DFT results

When unstrained Ba2O6ScTa (Fm-3m) is measured, the band gap is 4.66 eV (powder, diffuse reflectance). With PBE, we obtain for Ba2O6ScTa (space group Pmm2) (-3% axial strain in the [100] direction) a theoretical VBM–CBM gap of 1.71 eV. Calculations on As2B3Sb (space group P3m1) (-1.6% axial strain in the [0001] direction) with PBEsol yield a mean transverse strain ε_trans of 0.213 %. With PBE, we obtain for TaVS5 (space group Pm) a volumetric mass density of 4.189 g/cc, a mean nearest-neighbor separation of 2.326 angstrom, a lattice parameter a of 4.633 angstrom, a unit-cell parameter b of 4.435 angstrom, a cell length c of 7.609 angstrom and a β angle of the conventional unit cell of 96.00 degrees. With LAK, we obtain for AlCdInO4 (space group R3m) (-0.75% (0001) biaxial strain) a conduction-band effective mass of 0.27 m₀. Calculations on ordered Cu2Sb0.5As0.5 (space group P4mm) (+1.5% (001) biaxial strain) with PBE yield a lattice parameter a of 3.993 angstrom, a cell length c of 5.959 angstrom, a volumetric mass density of 7.882 g/cc, a mean nearest-neighbor separation of 2.542 angstrom, a distance from copper to the closest atom in its first coordination shell of 2.533 angstrom and a maximum distance from Cu to its first-shell neighbors of 2.825 angstrom. Calculations on HgPbSTe (space group P3m1) with MACE-MPA-0 (machine-learned potential) yield a VRH shear modulus G of 4.96 GPa, a polycrystalline Young's modulus (Hill) of 14.09 GPa, an elastic stiffness constant C11 of 47.71 GPa, an elastic stiffness constant C12 of 39.84 GPa, an elastic stiffness constant C13 of 23.49 GPa and an elastic stiffness constant C33 of 25.06 GPa. With revPBE+D3(BJ), we obtain for AuLi3 (space group Fm-3m) a density of states within about 0.2 eV of the Fermi energy of 0.310 states/eV per atom, a ⟨vF⟩ of 7.502 10⁵ m/s, a VRH shear modulus G of 13.61 GPa, a polycrystalline Young's modulus (Hill) of 37.24 GPa, an elastic stiffness constant C11 of 50.08 GPa and an elastic stiffness constant C12 of 45.56 GPa. With PBE+D3(BJ), we obtain for B7GaN4P4 (space group Pmm2) (pressurized to 2 GPa) a cell volume per atom of 11.7 Å³/atom. Calculations on As2GaIn2N (space group P3m1) with LDA yield a density of states within about 0.2 eV of the Fermi energy of 0.117 states/eV per atom. Calculations on CoCuNb (space group Imma) (+2.4% axial strain in the [001] direction) with PBEsol yield a cell volume per atom of 12.8 Å³/atom. Calculations on PPb2ScSe6 (space group Fm-3m) with PBE yield a density of states within about 0.2 eV of the Fermi energy of 0.576 states/eV per atom. Calculations on ordered Ga0.5Al0.5N (space group P3m1) (+1.6% (0001) biaxial strain) with revPBE+D3(BJ) yield a hole conductivity effective mass (directional harmonic mean) of 0.577 m₀. Calculations on Sc3AlN4 (space group C2/m) (-0.8% biaxial strain in the (001) plane) with PBEsol yield a lowest zone-center optical phonon frequency (negative if imaginary) of 196.6 cm⁻¹. Calculations on cubic NaO3Ta (+1% (001) biaxial strain) with SevenNet-0 (machine-learned potential) (remark: without LO-TO splitting) yield a top zone-centre optical mode of 551 cm⁻¹. With PBE, we obtain for HgPb4Pd (space group I422) (-2% axial strain in the [001] direction) a density of states within about 0.2 eV of the Fermi energy of 0.412 states/eV per atom, a strain energy per atom of 1.627 meV/atom and a uniaxial stress (tension positive) of -1.033 GPa. With GFN1-xTB (tight binding), we obtain for CGe5Si2 (space group P3m1) (-0.5% (0001) biaxial strain) a cell volume per atom of 20.8 Å³/atom. With PBEsol, we obtain for ordered Ga0.5Al0.5P0.5As0.5 (space group P3m1) (-0.5% (0001) biaxial strain) (remark: doubtful) a static dielectric constant of 12.4. With PBEsol, we obtain for CGeSi2 (space group Cm) (+2% (001) biaxial strain) (remark: doubtful) a strain energy per atom of 7.912 meV/atom. Calculations on As2Ga2InP (space group P3m1) (+3% axial strain in the [11-20] direction) with LDA yield a strain energy per atom of 6.013 meV/atom and a uniaxial stress (tension positive) of 2.748 GPa. Calculations on Br2CdO2Zr (space group P4mm) with LDA yield a conduction-band effective mass of 0.37 m₀. Calculations on FeCo6Pt (space group P4/mmm) (-1.5% biaxial strain in the (110) plane) with PBEsol yield a cell volume per atom of 11.1 Å³/atom. With PBEsol, we obtain for SnWO5 (space group Pm) (+1% biaxial strain in the (001) plane, other dimensions held) a strain energy per atom of 3.079 meV/atom and a direction-averaged in-plane stress σip (positive for tension) of 4.018 GPa. Experimentally, CuBr (zinc blende, F-43m) has a band gap of 2.91 eV (300 K). With HSE06, we obtain for CuBr-IV (space group P4/nmm) a theoretical VBM–CBM gap of 1.65 eV. Calculations on MoSi6W2 (space group C222) (+1.5% axial strain in the [100] direction) with PET-OMAD-S (machine-learned potential) yield a strain energy per atom of 3.100 meV/atom and a uniaxial stress (tension positive) of 4.917 GPa. Calculations on Al2IrRh (space group P4/mmm) (-1% (001) biaxial strain) with r2SCAN yield a lowest zone-center optical phonon frequency (negative if imaginary) of 127.7 cm⁻¹. Calculations on AgAlAs2P2 (space group C2) (pressurized to 1.5 GPa) with PBEsol yield a theoretical minimum direct energy gap of 1.129 eV. Calculations on Mo2P4TaW (space group Amm2) (+2% biaxial strain in (001), no Poisson relaxation) with PBEsol yield a theoretical VBM–CBM gap of 0.00 eV. Calculations on Ge9Si5 (space group R3m) (-1.6% (0001) biaxial strain) with GFN1-xTB (tight binding) yield a cell volume per atom of 23.0 Å³/atom. With PET-OMAD-S+D3(BJ) (machine-learned potential), we obtain for ordered Sn1.5Ge1.5N4 (space group P-6) an elastic stiffness constant C44 of 51.25 GPa. Calculations on AlCoMoTi (space group Pmmm) (-1.5% (010) biaxial strain) with PBE yield a cell volume per atom of 13.8 Å³/atom. Calculations on GeIn6S (space group P-6m2) (pressurized to 2 GPa) with PBE yield a density of states within about 0.2 eV of the Fermi energy of 0.411 states/eV per atom. With PBE, we obtain for In3GaAs4 (space group P-43m) a formation enthalpy of -0.25 eV atom⁻¹.